| crystal | symmetry | case | experiment | theory | remark | result |
|---|---|---|---|---|---|---|
| Zr2SSe2Te | Pm | +2.4% uniaxial strain along [001] | - | rVV10 | - | volume 27.5 Å³/atom |
| Al₂Cu₂S₂TeSe | P1 | - | - | PBEsol | - | longitudinal speed of sound in a polycrystal 5.102 km/s; transverse speed of sound in a polycrystal 2.629 km/s; elastic Debye temperature 318.8 K |
| Cs4RbAgO2Te | P4/mmm | - | - | AM05 | doubtful: it includes the strain energy of another functional's geometry | formation energy -0.94 eV/atom |
| RbNaZn2As2 | P4mm | - | - | PBEsol | - | calculated band gap 0.15 eV |
| Mg₄KSb₃ | R-3m | - | - | DD-r2SCANH | - | calculated smallest direct gap 1.782 eV |
| MgGe₂ | R-3m | - | - | SevenNet-0 (machine-learned potential) | - | volume 21.4 Å³/atom |
| PbBi2TiO6 | R3 | - | - | PBEsol | - | static dielectric constant 44.1 |
| CuRhHfSi₂ | I-4m2 | - | - | PBEsol | - | lowest optical phonon at the zone centre (negative if imaginary) 102.0 cm⁻¹; resistivity from phonons at 300 K (in the basal plane) 33.58 μΩ cm; resistivity from phonons at 300 K (along c) 27.31 μΩ cm; electron-phonon coupling constant λ 0.343; electrons' mean free path at 300 K 6.365 nm |
| Ga₂AlP₂Sb | Cm | - | - | r²SCAN | doubtful | static dielectric constant 12.1 |
| Al₂Co₃Nb | P4/mmm | at p = 20 GPa | - | HSE06 | - | lowest optical phonon at the zone centre (negative if imaginary) 157.9 cm⁻¹ |
| PbBaF₆ | R-3m | - | volume = 15.08 Å³/atom (diffraction) | r2SCAN+SOC | - | volume 15.8 Å³/atom |
| Nb₆C₂ON₃ | Cm | biaxial ε∥ = -2.4%, (001) plane | - | PBEsol | - | density of states within about 0.4 eV of the Fermi level 0.156 states/eV per atom; energy relative to the unstrained cell 24.07 meV/atom; mean in-plane stress, positive in tension -14.47 GPa |
| AgZnHgI5 | P1 | - | - | r²SCAN | - | mean electronic relative permittivity 4.285; long-wavelength refractive index (mean over directions) 2.070 |
| Al₂GaScN₄ | Pmm2 | - | - | BLYP | doubtful: it includes the strain energy of another functional's geometry | formation energy -1.23 eV/atom |
| BaPt2Zn2 | I4/mmm | - | - | PBEsol | without LO-TO splitting | highest zone-center phonon frequency 173 cm-1 |
| Ti₂NSb | P6₃/mmc | - | - | PBEsol | - | phonon-limited resistivity at 300 K 16.6 μΩ cm |